* hexagonal CaPtP (space group P6_3/mmc): r2SCAN formation enthalpy -1.26 eV atom⁻¹
* orthorhombic Al2PSb (space group Pmn2_1): r2SCAN formation enthalpy -0.43 eV atom⁻¹
* D019 lanthanum trialuminide: optB88-vdW formation enthalpy -0.50 eV atom⁻¹; vs lab value: formation enthalpy = -176 kJ/mol (powder, direct calorimetry)
* rhombohedral In4BAs4Sb (space group R3m): r2SCAN formation enthalpy -0.16 eV atom⁻¹
* Na2SrS2 (space group P-3m1): r2SCAN formation enthalpy -1.74 eV atom⁻¹
* trigonal In2Ga2N3As (space group P3m1): optB86b-vdW formation enthalpy -0.12 eV atom⁻¹
* FeNiAl2 (space group P4/mmm): HSE06 formation enthalpy -0.33 eV atom⁻¹; vs lab value: AlFe0.5Ni0.5 (alloy, Pm-3m): formation enthalpy = -89 kJ/mol, or -0.4612 eV/atom (high-temperature direct synthesis calorimetry)
* cubic Hf2WPt (space group Fm-3m): r²SCAN+D3(BJ) formation enthalpy -0.52 eV atom⁻¹
* tetragonal FeCo4Ge3 (space group P4/mmm): PBEsol formation enthalpy -0.10 eV atom⁻¹
* monoclinic Sn2GeSi (space group C2): LAK formation enthalpy 0.10 eV atom⁻¹
* rhombohedral MgCdC2N4 (space group R-3m), 1 + 1 superlattice: LDA formation enthalpy -0.43 eV atom⁻¹
* trigonal Hf2Rh (space group P-3m1): optB88-vdW formation enthalpy -0.44 eV atom⁻¹; vs lab value: Hf2Rh (Fd-3m): formation enthalpy = -0.693 eV per atom (give or take 0.016)
* trigonal NbW3Ru2C3 (space group P3m1): r2SCAN formation enthalpy 0.08 eV atom⁻¹
* triclinic Au2CdZn3AlGaS8 (space group P1): r2SCAN formation enthalpy -0.78 eV atom⁻¹
* monoclinic Zr2RuGe (space group P2_1/m): HSE06 formation enthalpy -0.78 eV atom⁻¹
* orthorhombic AuCu4In3 (space group Pmm2): r²SCAN+SOC (remark: doubtful: it includes the strain energy of another functional's geometry) formation enthalpy 0.05 eV atom⁻¹
* Sn3Pb (space group Pm-3m): PET-OMAD-S (machine-learned potential) formation enthalpy 0.00 eV atom⁻¹
* rhombohedral Au3NbS3Te (space group R3m): MS1 formation enthalpy -0.35 eV atom⁻¹
* trigonal HfPd2O6 (space group P-31m): r2SCAN formation enthalpy -1.52 eV atom⁻¹
* cubic BaSrSi4 (space group F-43m): MS-PBEl formation enthalpy -0.10 eV atom⁻¹
* hexagonal Mg4IrNiIn2 (space group P-6m2): optB88-vdW (remark: doubtful: it includes the strain energy of another functional's geometry) formation enthalpy -0.26 eV atom⁻¹
* orthorhombic La2CdSi (space group Pmmm): MACE-MPA-0 (machine-learned potential) (remark: doubtful: it relaxed to a cell whose proportions differ from the given one's by over 8%) formation enthalpy -0.48 eV atom⁻¹
* monoclinic BiPSe2I2 (space group Pm): PBEsol+D3 formation enthalpy -0.37 eV atom⁻¹
* tetragonal TiIr2Cu (space group P4/mmm): optB88-vdW (remark: doubtful: it includes the strain energy of another functional's geometry) formation enthalpy -0.50 eV atom⁻¹
* triclinic Zn3CdBi2P2N8 (space group P1): r²SCAN+SOC formation enthalpy -0.10 eV atom⁻¹
* tetragonal Ti6In2N (space group P4/mmm): MS-B86bl formation enthalpy -0.55 eV atom⁻¹
* Pb3Nb2O8 (space group R-3m): r²SCAN+rVV10 formation enthalpy -2.13 eV atom⁻¹
* rhombohedral TlGaSSe (space group R3m): HSE06+D3(BJ) formation enthalpy -0.45 eV atom⁻¹
* orthorhombic CaMgAgAuGa (space group C222_1): r2SCAN formation enthalpy -0.44 eV atom⁻¹
* rhombohedral Pb3CdSe2Te2 (space group R3m): HSE06 formation enthalpy -0.51 eV atom⁻¹
* Cd3Zn2Se2Te3 (space group R3m): BEEF-vdW formation enthalpy -0.52 eV atom⁻¹
* tetragonal AgCu2AuSn2 (space group I4mm): PBEsol formation enthalpy -0.05 eV atom⁻¹